MnCoPt₂ (No. 47) was studied in PBE, where its density of states N(E) averaged over approximately E_F ± 0.4 eV equals 1.012 states/eV per atom and its largest on-site spin moment equals 3.527 μ_B. Within PBE+U, ErGdFe₄ (No. 164) is found to have a heat of formation of -0.1 eV atom⁻¹. CrVO4 (Pmn21) was studied in PET-OMat-S (machine-learned potential), where its mean atomic volume equals 11 Å³/atom. As measured, CrVO4 (Cmcm) has a volume of 11.38 Å³/atom (diffraction). Mo₃Cr₃Si₂ (No. 155) was studied in PET-OMat-S (machine-learned potential), where its mean atomic volume equals 13 Å³/atom. Within PBEsol, AuIn (No. 225) (remark: doubtful: it includes the strain energy of another functional's geometry) is found to have a structural energy difference relative to the P4/mmm form of -44.89 meV per atom. HfTi₂MoO₈ (No. 44) was studied in r2SCAN+rVV10, where its net spin moment equals 0.2 μB/atom. Within LDA (VWN), NbWCo₆ (No. 187) ((0001)-plane biaxial strain: -1.2%) is found to have a density of states N(E) averaged over approximately E_F ± 0.2 eV of 0.956 states/eV per atom. Within PET-OMAD-S (machine-learned potential), TiW₂ (No. 139) is found to have an arithmetic mean of the Voigt and Reuss shear moduli of 65.29 GPa, a Young's modulus (Voigt–Reuss–Hill average) of 177.3 GPa, a C11 of 305.6 GPa, a C12 of 168.1 GPa, a C13 of 160.9 GPa and a C33 of 277.6 GPa.